Formula, Space group, Case, observed, Method, Remark, Result
Na2SiB3, R-3m, -, -, DFT-HSE06, -, calculated E_g (direct) 1.74 eV
Y10HfN12, I4mm, -, -, DFT-r2SCAN, -, formation energy -1.85 eV per atom
RhPtGe2, P2_1/m, -, -, DFT-r2SCAN, -, shear modulus μ 81 GPa; elastic modulus 211 GPa
W2B, P3_221, -, W2B (I4/mcm): volume 12.26 Å³/atom (diffraction), DFT-r2SCAN, -, mean atomic volume 12.3 Å³ per atom
Ac3AsSe3, R3c, -, -, DFT-HSE06, -, calculated electronic band gap 1.78 eV
ZrWC2, R-3m, -, -, DFT-r2SCAN, -, mass density 10.81 g/cm³; energy above the lowest-energy combination of other phases 115 meV/atom; cohesive energy per atom 7.69 eV per atom; density of states at the Fermi level 0.27 per eV per atom
Cs2Li4Se2S (001), I4/mmm, -, -, "DD-RSH-CAM, as a correction to r²SCAN", -, DD-RSH-CAM ionization potential of the most stable surface 2.72 eV; electron affinity χ calculated with DD-RSH-CAM -1.66 eV
Eu2B2O5 (100), P2_1/c, -, -, DFT-r2SCAN, perhaps lowered by a distortion, surface energy γ 0.51 J m-2
Lu6Y4Te15, R-3c, -, -, DFT-HSE06, -, calculated electronic band gap 1.77 eV
BaY2F8, C2/m, -, -, DFT-r2SCAN, -, self-trapping energy E_ST of a hole 1.98 eV; self-trapped hole (STH) level above E_v 4.59 eV
Y2Ge2SCl, P4/nmm, -, -, DFT-r2SCAN, -, net spin moment 0.00 μB per atom
CaSnN2, R-3m, (10-14) surface, -, r²SCAN+rVV10, -, ionization potential 4.06 eV
Bi2OSe2, P4/nmm, -, -, "the RPA on parting layers (on PBEsol's orbitals, with r²SCAN+D4's spacing and relaxation)", -, RPA exfoliation energy 34.5 meV/Å^2
GaHfSe3, P6_3/mmc, -, -, DFT-HSE06, -, calculated electronic band gap 0.90 eV
Ta4Ni4In3Ga, P-43m, -, -, DFT-PBEsol, -, mean atomic volume 16.8 Å³ per atom
AgCO3, Cmcm, -, -, DFT-r2SCAN, -, largest atom-resolved magnetic moment 0.13 μB; saturation magnetization 0.00 T; energy by which FM order is favored over the best competing order -3 meV per magnetic atom
Pt2SnGe (001), Pmmn, sites: 2, -, the study of adsorption in the RPA (on RPBE's orbitals and structures), -, RPA energy of H at the top site relative to its most stable non-top site -0.02 eV
Al5O6(AsO4), P2/m, -, -, DFT-r2SCAN, -, net spin moment 0.00 μB per atom
chalcopyrite AgAlS2, -, -, "band gap 3.13 eV (single crystal, room-temperature gap), band gap 3.13 eV (chalcopyrite)", DFT-HSE06, -, calculated E_g (direct) 3.21 eV; calculated energy gap including spin-orbit interaction 3.20 eV
TiReSi4, P4/mmm, -, -, DFT-r2SCAN, -, net spin moment 0.00 μB per atom
ScInN2, R-3m, -, -, DFT-HSE06, -, calculated E_g (direct) 3.69 eV; calculated energy gap including spin-orbit interaction 3.06 eV
Y2AgSe, Cmcm, -, -, DFT-r2SCAN, -, elongation of the Wulff shape 1.01; flatness of the minimum-surface-energy crystal shape 1.37; percentage area of the main crystallographic form in the equilibrium habit 55 %; Wulff-shape surface energy Σγ_hkl A_hkl/ΣA_hkl 0.74 J m-2; formation energy of a 5 nm nanoparticle -1.019 eV per atom; Wulff crystal sphericity 0.84
CsPtGa2, P-3m1, -, -, r²SCAN+rVV10, -, net spin moment 0.00 μB per atom
NaTaW3S8, P6_3/mmc, -, -, DFT-r2SCAN, -, calculated electronic band gap 1.47 eV